Calculated properties

Nb8C3N5 (Pmmm); GGA-PBE; formation energy from the elements -0.88 eV per atom
LuYO3 (P3m1); r2SCAN meta-GGA (remark: doubtful: it includes the strain energy of another functional's geometry); formation energy from the elements -3.80 eV per atom
AgCo<sub>7</sub>O<sub>8</sub> (No. 166), uniaxial ε_[0001] = +3%, ε<sub>⊥</sub> = 0; CHGNet 0.3.0 (machine-learned potential) (remark: doubtful: it relaxed to a cell whose proportions differ from the given one's by over 8%); strain energy 4.435 meV atom⁻¹; tension-positive uniaxial stress 4.753 GPa
HfNiGe (No. 129); MACE-MPA-0 (machine-learned potential); formation energy from the elements -0.69 eV per atom
ScGaIn<sub>2</sub>O<sub>6</sub> (No. 146), applied [11-20]–[0001] shear of +3.6%; GGA-PBE; conduction-band effective mass 0.28 m_0
BaSrRu<sub>2</sub>O<sub>6</sub> (No. 44); SevenNet-0 (machine-learned potential); bulk modulus K 143 GPa
Cs<sub>2</sub>CuAlCl<sub>6</sub> (No. 164); GGA-PBEsol; bulk modulus K 16 GPa
CrSBr (No. 59), under uniaxial strain of +0.8% in the [001] direction; DFT-LDA; net magnetization 1.00 μ_B/atom [measured: unstrained CrSBr (orthorhombic layered van der Waals, Pmmn): saturation moment per atom 0.9167 μB (single crystal, in a saturating field, magnetization)]
SrMgCuAs<sub>2</sub> (No. 156); GGA-PBE; formation energy from the elements -0.64 eV per atom
NaLiNb<sub>2</sub>O<sub>6</sub> (No. 146), under biaxial strain of -3.6% in the (0001) plane; GGA-PBE (remark: doubtful); reciprocal of the direction-averaged inverse hole effective mass 2.356 m_0
TiO<sub>2</sub> (No. 180); GGA-PBEsol; bulk modulus K 80 GPa [measured: TiO2 (P42/mnm): bulk modulus 213 GPa (Hill average of measured elastic constants)]
SnSSe (No. 9), uniaxial ε_[010] = +1.6%, ε<sub>⊥</sub> = 0; r2SCAN meta-GGA; computed band gap 1.96 eV [measured: SnSSe (alloy, P-3m1): band gap 1.59 eV (nanostructure, diffuse reflectance)]
NaCaP (No. 189); HSE06@PBE; computed direct gap E<sub>g</sub>,dir 2.217 eV
aluminum trichloride (C2/m), (001) in-plane biaxial strain of -1.2%; DFT-LDA; conduction-band effective mass 0.95 m_0
AgCuPdSn (Pm), +1.2% biaxial strain in the (100) plane; SevenNet-0 (machine-learned potential); V/N 16.9 Å³/atom
ordered Mg<sub>0.5</sub>Zn<sub>0.5</sub>Se (No. 166); HSE06@PBE; computed band gap 1.10 eV
InS (No. 186); HSE06 hybrid DFT; computed band gap 1.61 eV [measured: InS (β, orthorhombic, Pnnm): band gap 2.07 eV (indirect)]
Hg<sub>11</sub>Ga<sub>4</sub>P<sub>4</sub>Cl<sub>16</sub> (No. 12); HSE06@PBE; computed band gap 2.90 eV
SnGeSeS<sub>3</sub> (No. 1); GGA-PBEsol; computed band gap 1.71 eV
ScAlO<sub>3</sub> (No. 12), under biaxial strain of +3% in the (001) plane; GGA-PBEsol; V/N 11.7 Å³/atom [measured: unstrained ScAlO3 (Pnma): volume 9.30 Å³/atom (293 K, diffraction)]
LiInHf<sub>2</sub>O<sub>6</sub> (No. 146), under uniaxial strain of +2% in the [0001] direction; GGA-PBEsol; a 5.357 Å; c 14.73 Å; density 7.821 g/cm3; nearest-neighbor distance averaged over all atoms 2.041 Å; min. O–1NN distance 2.020 Å; longest center-to-vertex distance in the O coordination polyhedron 2.250 Å
rutile HfO2 (P42/mnm), +2% biaxial strain in the (001) plane; GGA-PBE (remark: without LO-TO splitting); highest Γ-point phonon frequency 742 cm⁻¹ [measured: unstrained HfO2 (P21/c): highest zone-centre phonon 773 cm⁻¹ (Raman scattering)]
Ti (Fm-3m), +3% biaxial strain in the (110) plane, other dimensions held; GGA-PBEsol; density of states N(E) averaged over approximately E<sub>F</sub> ± 0.2 eV 1.762 states/eV per atom; mean magnitude of the group velocity on the Fermi surface 3.314 10⁵ m/s; strain energy 20.09 meV atom⁻¹; average in-plane stress (tensile positive) 7.002 GPa
otavite (CdCO3) (R-3c), +1.5% biaxial strain in the (10-10) plane; GGA-PBE; reciprocal of the direction-averaged inverse hole effective mass 1.752 m_0; strain energy 1.732 meV atom⁻¹; average in-plane stress (tensile positive) 1.748 GPa